1. LaNbSe4 (space group C2/c, No. 15): vdW-DF (remark: doubtful: it includes the strain energy of another functional's geometry) formation energy -1.2 eV/atom
2. CuInS2 (space group R-3m): GGA-PBE formation energy -0.4 eV/atom [observed: CuInS2 (I-42d): formation enthalpy = -221.7 kJ/mol, or -0.5744 eV/atom]
3. CdZn2S2Se (space group I-4m2, No. 119): GGA-PBEsol formation energy -0.7 eV/atom
4. AlSb (space group F-43m): PBEsol+D3(BJ) formation energy 0.0 eV/atom [observed: formation enthalpy = -50.2 kJ/mol, or -0.26 eV/atom (zincblende, 300 K)]
5. NiIn2 (space group I4/mcm, No. 140): DFT-LDA formation energy -0.2 eV/atom
6. half-Heusler TaCoSn (space group F-43m): GGA-PBEsol formation energy -0.3 eV/atom
7. SbAlP2 (space group P3m1, No. 156): GGA-PBEsol formation energy 0.0 eV/atom
8. TiRhAl2 (space group P4/mmm): GGA-PBEsol formation energy -0.6 eV/atom
9. ordered Hf0.5Zr0.5N (space group P-6m2, No. 187): r²SCAN formation energy -1.9 eV/atom
10. AlB2-type titanium diboride: GGA-PBEsol formation energy -1.1 eV/atom [observed: formation enthalpy = -324.1 kJ/mol (hexagonal)]
11. TiTaN (space group P3m1): RPBE formation energy -1.0 eV/atom
12. Sc4C3 (space group R-3m, No. 166): GGA-PBEsol formation energy -0.4 eV/atom
13. TiTaAl2 (space group P4/mmm, No. 123): GGA-PBEsol formation energy -0.3 eV/atom
14. potassium tetrabromopalladate (space group P4/mmm, No. 123): r²SCAN formation energy -1.5 eV/atom [observed: formation enthalpy = -938.1 kJ/mol (298 K)]
15. YScGa2N4 (space group P4mm, No. 99): PET-OMat-S (machine-learned potential) formation energy -0.9 eV/atom
16. CaAg3 (space group Pm-3m, No. 221): PET-OMAD-S (machine-learned potential) formation energy -0.1 eV/atom
17. Zr3MoAl2N2 (space group P3m1): MACE-MPA-0 (machine-learned potential) formation energy -0.8 eV/atom
18. NbZr3N4 (space group P4/mmm, No. 123): r²SCAN formation energy -1.7 eV/atom
19. TaWMo2 (space group Cmm2): PET-OMAD-S (machine-learned potential) formation energy 0.0 eV/atom
20. Ti2CuAl (space group P4/mmm, No. 123): GGA-PBEsol formation energy -0.3 eV/atom
21. Pt4Te3S (space group I-42m): PET-OMAD-S (machine-learned potential) formation energy -0.2 eV/atom
22. BAlN2 (space group P-4m2, No. 115): GGA-PBE formation energy -1.0 eV/atom
23. Sr5Pb3 (space group I4/mmm): r²SCAN formation energy -0.5 eV/atom
24. B3NP2 (space group Imm2, No. 44): GGA-PBEsol formation energy -0.4 eV/atom
25. B2AsSb (space group P-4m2, No. 115): PET-MAD-S 1.6 (machine-learned potential) formation energy 0.2 eV/atom
26. RhCuAl (space group F-43m): SevenNet-0 (machine-learned potential) formation energy -0.1 eV/atom
27. MgGeS3 (space group R-3, No. 148): DFT-LDA formation energy -0.8 eV/atom
28. VMoSi (space group F-43m, No. 216): GGA-PBEsol formation energy 0.4 eV/atom
29. TlScSe2 (space group I4/mcm, No. 140): GGA-PBEsol formation energy -1.1 eV/atom
30. InBN2 (space group P-4m2, No. 115): GGA-PBEsol formation energy -0.1 eV/atom
31. osmium diphosphide (space group Immm, No. 71): DFT-LDA (remark: doubtful: it includes the strain energy of another functional's geometry) formation energy -0.2 eV/atom [observed: OsP2 (Pnnm): formation enthalpy = -31.5 kcal/mol, or -0.455 eV/atom (298 K)]
32. Ti2HfC3 (space group I4/mmm, No. 139): r²SCAN formation energy -1.0 eV/atom